Simulation summary

tetragonal RuTiTaO$_6$ in No. 102, (001)-plane biaxial strain: -1.5% by hybrid DFT (HSE06) → maximum local spin moment 0.850 Bohr magnetons
trigonal NaCrS$_2$ in No. 164 by DFT (LDA) → maximum local spin moment 2.956 Bohr magnetons; vs measured: NaCrS2 (R-3m): ordered moment 2.48 μB (for Cr, powder neutron diffraction)
tetragonal Cs$_2$FeBrF$_6$ in No. 139, uniaxial strain ∥ [110]: +2.4%, transverse dimensions constant by DFT-PBEsol → maximum local spin moment 4.049 Bohr magnetons, E(ε) − E(0) 0.927 meV atom⁻¹, uniaxial stress (tension positive) 0.951 GPa
monoclinic ZrNb$_2$VN$_4$ in No. 10, ↑↓↑↓ spin stacking of (100) planes by hybrid DFT (HSE06) → maximum local spin moment 2.213 Bohr magnetons
wolframite-type MnMoO4 in P2/c, -2.25% biaxial strain in the (001) plane by PBEsol+U → maximum local spin moment 4.429 Bohr magnetons
tetragonal O in No. 136 by HSE06+D3(BJ) → maximum local spin moment 0.644 Bohr magnetons
tetragonal Hf$_4$CrCN$_4$ in No. 107 by hybrid DFT (HSE06) → maximum local spin moment 3.249 Bohr magnetons
rhombohedral BaLa$_2$FeO$_6$ in No. 148, at the lattice parameters of BaSc$_2$FeO$_6$ by DFT (r2SCAN) → maximum local spin moment 1.821 Bohr magnetons
TbHO2 in P21/m by DFT-PBEsol → maximum local spin moment 5.833 Bohr magnetons; vs measured: ordered moment 8.02 μB (for Tb, 4.2 K, neutron powder diffraction)
tetragonal Fr$_2$CuCl$_5$ in No. 123, +1.5% biaxial (001) strain at constant perpendicular cell length by hybrid DFT (HSE06) (remark: doubtful: the k-mesh, or the interpolation on it, may be too coarse) → maximum local spin moment 0.658 Bohr magnetons
Mn4Ir3PtSn4 in P-43m, spins up-up-down-down by DFT-PBEsol → maximum local spin moment 3.464 Bohr magnetons, electronic density of states near the Fermi level (within about 0.4 eV) 0.628 states/eV per atom
hexagonal SrFe$_2$O$_6$ in No. 193, at the lattice parameters of SrRu$_2$O$_6$ by N12 → maximum local spin moment 2.064 Bohr magnetons